A sheet of HfSSe was studied in DFT-PBE, where its lowest Γ-point phonon frequency excluding acoustic modes (imaginary reported as negative) equals 102.2 cm-1. ZnV2O6 [C2/m] was studied in DFT (LDA) (remark: doubtful: this method may have relaxed the cell to another structure than the given one), where its calculated Eg equals 2.29 eV. In experiments on ZnV2O6 (C2), the optical gap is 2.09 eV (from a Tauc plot for an indirect gap, at an unstated temperature, by diffuse reflectance, on a powder). BaSrTi2O6 [Fm-3m] was studied in rigid-ion Morse (force field), where its lowest Γ-point phonon frequency excluding acoustic modes (imaginary reported as negative) equals 131.5 cm-1. Within mBJ, Al3InN4 [Cm] (-1.5% uniaxial strain along [010]) is found to have an electron effective mass m* of 0.30 m_0. BaSrRu2O6 [P4/mmm] was studied in RPBE, where its total magnetic moment per atom equals 0.36 μB per atom. CdMnAsCl [R3m] (-2% biaxial strain in the (10-10) plane) was studied in DFT-PBE (remark: not the ground state), where its total magnetic moment per atom equals 1.16 μB per atom. Within r2SCAN+D4, alpha-NaOH [Cmcm] is found to have a calculated Eg of 3.77 eV. α-Bi was studied in DFT-PBEsol (remark: doubtful), where its average DOS within approximately ±0.4 eV of the Fermi level equals 0.168 states/eV per atom. W3MoTe8 [P-6m2] was studied in DFT (LDA) (remark: doubtful), where its directional harmonic mean hole mass ⟨1/mh*⟩⁻¹ equals 1.286 m_0. Ti2NbTa2C5 [Imm2] was studied in PET-OMAD-S (machine-learned potential), where its lowest Γ-point phonon frequency excluding acoustic modes (imaginary reported as negative) equals 110.5 cm-1. Within rev-vdW-DF2, PbSi4C2Ge3 [R3m] (+1.2% biaxial strain in the (0001) plane) is found to have an average DOS within approximately ±0.2 eV of the Fermi level of 0.222 states/eV per atom, an elastic strain energy of 2.649 meV atom⁻¹ and an average of the two in-plane principal stresses (tension taken as positive) of 2.149 GPa. Within DFT-PBE, cubic Rb2SiF6 [Fm-3m] (-0.5% uniaxial strain along [001]) is found to have a lowest Γ-point phonon frequency excluding acoustic modes (imaginary reported as negative) of 53.21 cm-1, a mean electronic dielectric constant ε∞ of 1.879, a mean long-wavelength refractive index of 1.371 and a Δn (ne − no) of 0.000. In experiments on unstrained Rb2SiF6 (Fm-3m), the refractive index is 1.3534 (at 589 nm). AlB2-type YB2 was studied in DFT-r2SCAN (remark: without LO-TO splitting), where its ω_max(Γ) equals 609 cm-1. Pb2CGe [R3m] was studied in PET-OMat-S (machine-learned potential), where its E_f equals 0.44 eV per atom. Within DFT-PBEsol, rock-salt SiC is found to have an E_f of 0.39 eV per atom. As measured, SiC (β, cubic, F-43m) has a formation enthalpy of -65.3 kJ/mol (298 K). Within HSE06@PBE, GeSi5N8 [Pm] (+2% biaxial strain in the (001) plane) is found to have a calculated Eg of 5.24 eV. Within DFT-PBE, Mo2GeSi3 [Amm2] (-0.8% uniaxial strain along [100]) is found to have an average DOS within approximately ±0.2 eV of the Fermi level of 0.096 states/eV per atom. Within DFT-PBEsol, ScPb2NbO6 [Amm2] (-3% biaxial strain in the (100) plane) (remark: doubtful) is found to have a directional harmonic mean hole mass ⟨1/mh*⟩⁻¹ of 0.603 m_0. Within vdW-DF2, Cr2F5 [C2/c] (spins alternating (001) planes) is found to have a mean atomic volume of 13.2 Å3/atom. Measurements on Cr2F5 (C2/c) find a volume of 12.87 Å³/atom (diffraction). TiBiAl2O6 [P4/mmm] was studied in DFT (LDA) (remark: doubtful: the cell is unstable against strain in DFT), where its stiffness matrix element C11 equals 378.0 GPa, its stiffness matrix element C12 equals 157.1 GPa, its stiffness matrix element C13 equals 140.9 GPa, its stiffness matrix element C33 equals 375.0 GPa and its stiffness matrix element C44 equals -525.6 GPa. Within DFT-r2SCAN, Ba2YBiO6 [Fm-3m] (on the lattice of Ba2YNbO6) is found to have a calculated Eg of 3.20 eV. NbP [P-6m2] was studied in DFT-r2SCAN, where its lowest Γ-point phonon frequency excluding acoustic modes (imaginary reported as negative) equals 312.0 cm-1. Within DFT-PBE, LiNbO3 [C2/m] (+1.6% uniaxial strain along [100], other dimensions held) (remark: doubtful) is found to have an electron effective mass m* of 2.43 m_0. Within revPBE, Li2TiWO6 [P4/m] is found to have an E_f of -2.39 eV per atom. RuCoIrSi6 [Imm2] was studied in PET-OMat-S (machine-learned potential), where its compression modulus equals 168 GPa. L11 NiCu [R-3m] (+1.5% uniaxial strain along [0001]) was studied in DFT-PBEsol, where its average band velocity magnitude at EF equals 3.557 10⁵ m/s, its maximum local spin moment equals 0.122 Bohr magnetons, its elastic strain energy equals 2.080 meV atom⁻¹ and its uniaxial stress (+ tensile, − compressive) equals 4.367 GPa. Pr2CuS4 [I4/mmm] (at 3 GPa) was studied in DFT-PBEsol, where its average DOS within approximately ±0.2 eV of the Fermi level equals 2.362 states/eV per atom, its spin polarization near EF equals 95.57 % and its maximum local spin moment equals 1.880 Bohr magnetons. Within DFT-r2SCAN, Na4CrFe3O8 [P-1] is found to have a maximum local spin moment of 4.110 Bohr magnetons. Within EAM (force field), 4H-Ag [P63/mmc] (-0.75% uniaxial strain along [1-100]) (remark: without LO-TO splitting) is found to have an ω_max(Γ) of 165 cm-1. Within vdW-DF, AgCuHgI4 [P222] is found to have an electron effective mass m* of 0.22 m_0. Within DFT-PBEsol, BaB2S4 [Cc] (-1.2% biaxial strain in the (100) plane) is found to have an electron effective mass m* of 1.16 m_0. Within DFT-PBEsol, Sr2TiRuO6 [P4/mmm] (at 4.5 GPa) is found to have an average DOS within approximately ±0.2 eV of the Fermi level of 0.352 states/eV per atom, a spin polarization near EF of 14.11 % and a maximum local spin moment of 0.317 Bohr magnetons.